Computed values

At the HSE06@PBE level, SnGeSi2O8 (Imm2) (+1% uniaxial strain along [010]) shows a computed bandgap energy of 4.61 eV.
At the GW (G0W0@PBEsol) level, rock-salt PbTe (Fm-3m) (+1% biaxial strain in the (001) plane, other dimensions held) shows a computed bandgap energy of 1.09 eV. In the lab, unstrained PbTe (Fm-3m) shows a band gap of 0.31 eV (direct).
According to DFT (PBEsol), Nb4VSe8 (P63/mmc) has an average volume per atom of 19.7 Å³ per atom.
According to PBE+D3(BJ), W2S3Se (P-6m2) has a formation enthalpy of -0.84 eV per atom.
At the rigid-ion Morse (force field) level, ZnSiO3 (C2/m) (remark: without LO-TO splitting) shows an ω_max(Γ) of 932 1/cm.
According to GFN1-xTB (tight binding), Ge3Si7 (R3m) has an average volume per atom of 22.6 Å³ per atom.
According to PBE+D3, LuNaSSe (I41md) (+1.5% uniaxial strain along [110], other dimensions held) has a direction-averaged hole mass m_h (harmonic mean) of 0.518 mₑ, a total energy per atom referenced to zero strain of 2.033 meV/atom and a stress along the uniaxial loading direction (positive for tension) of 1.834 GPa.
According to DFT-LDA, CuAu-ordered AlGaN2 (+2% biaxial strain in the (001) plane, other dimensions held) has a total energy per atom referenced to zero strain of 11.75 meV/atom and a mean biaxial stress (tension positive) of 8.626 GPa.
According to DFT (PBE), SrMnOsO4 (I4mm) (remark: doubtful: it includes the strain energy of another functional's geometry) has a formation enthalpy of -1.50 eV per atom.
According to DFT (PBEsol), LiSrTiH6 (F-43m) (-3% uniaxial strain along [111], other dimensions held) has an average nearest-neighbour interatomic distance of 1.928 Å, a shortest bond length from Li to its first coordination sphere of 1.878 Å and a maximum distance from Li to its first-shell neighbors of 1.943 Å.
At the SCAN level, rock-salt GeS (Fm-3m) shows an average volume per atom of 19.5 Å³ per atom. Experiment gives GeS (Pnma) a volume of 20.48 Å³/atom (diffraction).
At the DFT (PBE) level, Ba2ZrSnO6 (P4/mmm) shows a bulk modulus B of 143 GPa.